Calculated properties

Within PBEsol, orthorhombic ordered Ta0.5Nb0.5Mo4 in Cmmm, no. 65 is found to have an average volume per atom of 15.7 Å³ per atom.
orthorhombic ordered Cd0.5Hg0.25Mg0.25S in Pmm2, no. 25 was studied in evGW0@r2SCAN, where its calculated lowest direct bandgap equals 2.129 eV.
GdOBr in P4/nmm was studied in HSE06 (remark: without LO-TO splitting), where its highest phonon wavenumber at q = 0 (without LO–TO splitting) equals 640 cm-1.
orthorhombic LaSCl in Pnma, no. 62 was studied in EV93, where its calculated band gap equals 2.21 eV.
monoclinic BaCaFe in P2_1/m, no. 11 was studied in r2SCAN, where its density of electronic states g(E) within roughly 0.2 eV on either side of the Fermi level equals 0.703 states/eV per atom, its spin polarization ratio near the Fermi energy equals -23.42 % and its largest atomic spin magnetic moment equals 2.862 Bohr magnetons.
Within EAM (force field), tetragonal TiPd4 in I4/m, no. 87 is found to have an average volume per atom of 15.5 Å³ per atom.
Within r2SCAN, orthorhombic ordered CdBeS1.5Se0.5 in Amm2, no. 38 (at 5 GPa) is found to have a low-frequency dielectric constant of 8.7.
Ca4N2ClI in P-6m2 (-1% uniaxial strain along [11-20]) was studied in evGW@r2SCAN, where its calculated lowest direct bandgap equals 4.196 eV.
Within PBEsol, Sr3Ca3GeO8 in C2/m (-3% biaxial strain in the (001) plane) is found to have a low-frequency dielectric constant of 21.0.
AgZn2GaSe4 in I-42m was studied in PET-OMat-S+D3(BJ) (machine-learned potential), where its lowest optical phonon frequency at Γ (imaginary shown as negative) equals 36.95 cm-1.
tetragonal CuO in P4_2/mmc, no. 131 (-1.2% uniaxial strain along [001]) was studied in r2SCAN, where its phonon contribution to the basal-plane electrical resistivity at 300 K equals 48.17 uOhm cm, its phonon-limited electrical resistivity ρc at 300 K equals 25.23 uOhm cm, its λe-ph equals 0.488 and its average distance an electron travels between collisions at 300 K equals 3.410 nm.
Within PBEsol, Sr2PbSnO6 in P21/c is found to have an electron effective mass m* of 0.55 m_e.
Ca2Pt2Sn in Immm was studied in PBEsol, where its density of electronic states g(E) within roughly 0.2 eV on either side of the Fermi level equals 0.511 states/eV per atom, its arithmetic mean of the Voigt and Reuss shear moduli equals 37.68 GPa, its aggregate Young's modulus Y (VRH) equals 98.85 GPa, its unscreened plasma energy averaged over polarisation directions equals 4.441 eV, its ρ × λ (directional average) equals 16.94 10⁻¹⁶ Ω m² and its Poisson's ratio (Voigt–Reuss–Hill average) equals 0.312.
Within HISS, trigonal ordered Mg0.5Cd0.5S0.75Se0.25 in P3m1, no. 156 is found to have a calculated band gap of 2.77 eV.
Within HSE06, Mg4HgZnTe6 in P3m1 (remark: without LO-TO splitting) is found to have a highest phonon wavenumber at q = 0 (without LO–TO splitting) of 280 cm-1.
Within r2SCAN, Ga2AlAs3 in P3m1 (at 1 GPa) is found to have an average volume per atom of 22.5 Å³ per atom.
Within TM, monoclinic Nb4TaW in P2/m, no. 10 is found to have an average volume per atom of 17.4 Å³ per atom.
Sn2NbTe6 in C2/m was studied in rVV10, where its density of electronic states g(E) within roughly 0.2 eV on either side of the Fermi level equals 0.593 states/eV per atom, its arithmetic mean of the Voigt and Reuss shear moduli equals 13.40 GPa, its aggregate Young's modulus Y (VRH) equals 35.70 GPa and its Poisson's ratio (Voigt–Reuss–Hill average) equals 0.332.
tetragonal LaCuSb in I4_1md, no. 109 was studied in r2SCAN+rVV10+SOC (remark: doubtful: it includes the strain energy of another functional's geometry), where its formation enthalpy equals -0.90 eV per atom.
Within PBEsol, CdZn3Ge2O8 in R-3m is found to have an electron effective mass m* of 0.21 m_e.
orthorhombic ordered LaBr2I0.5Cl0.5 in Amm2, no. 38 was studied in PBEsol, where its average volume per atom equals 32.2 Å³ per atom.
AgAlSiTeSe3 in P1 was studied in r2SCAN, where its average volume per atom equals 26.4 Å³ per atom.
Within LDA, tetragonal GaAl2N3 in I-4m2, no. 119 (-2% biaxial strain in the (001) plane) is found to have a strain energy Es of 7.857 meV/atom and a mean in-plane stress (negative in compression) of -6.159 GPa.
Zn3Si in Pmmm (on the lattice of Cu3Si) was studied in r2SCAN, where its density of electronic states g(E) within roughly 0.2 eV on either side of the Fermi level equals 0.253 states/eV per atom, its average band velocity magnitude at EF equals 14.17 10⁵ m/s, its unscreened plasma energy averaged over polarisation directions equals 12.08 eV and its ρ × λ (directional average) equals 5.641 10⁻¹⁶ Ω m².
Ca3Al4Zn2 in P-62m was studied in PBEsol, where its lowest optical phonon frequency at Γ (imaginary shown as negative) equals 112.2 cm-1, its phonon contribution to the basal-plane electrical resistivity at 300 K equals 31.30 uOhm cm, its phonon-limited electrical resistivity ρc at 300 K equals 16.47 uOhm cm, its λe-ph equals 0.268 and its average distance an electron travels between collisions at 300 K equals 8.603 nm.
rhombohedral LiInS2 in R-3m, no. 166 was studied in HSE06, where its calculated lowest direct bandgap equals 2.885 eV. In the lab, LiInS2 (orthorhombic wurtzite-type (beta-NaFeO2 type), Pna21) shows a band gap of 3.57 eV (single crystal, 300 K, optical absorption edge).
Within rVV10, rhombohedral Y2GeBr2 in R-3m, no. 166 is found to have an elastic stiffness c33 of 38.32 GPa, an elastic stiffness c44 of 11.73 GPa and a Poisson's ratio (Voigt–Reuss–Hill average) of 0.260.
rhombohedral VMoF6 in R-3, no. 148 (+0.75% uniaxial strain along [11-20]) was studied in r2SCAN, where its largest atomic spin magnetic moment equals 1.924 Bohr magnetons, its strain energy Es equals 0.077 meV/atom and its applied uniaxial stress (σ > 0 for tension) equals 0.264 GPa.
Within HSE06, trigonal AgAlSe2 in P3m1, no. 156 (+1.5% uniaxial strain along [1-100]) is found to have a mean transverse strain ε_trans of -0.399 %.
rhombohedral BaNiF6 in R-3, no. 148 was studied in r2SCAN, where its formation enthalpy equals -2.75 eV per atom.
Within LDA, cubic BaPt4In in F-43m, no. 216 is found to have an average volume per atom of 18.8 Å³ per atom.
Cs2NaAlH6 in Fm-3m was studied in PET-MAD-S 1.6+D3(BJ) (machine-learned potential), where its formation enthalpy equals -0.32 eV per atom.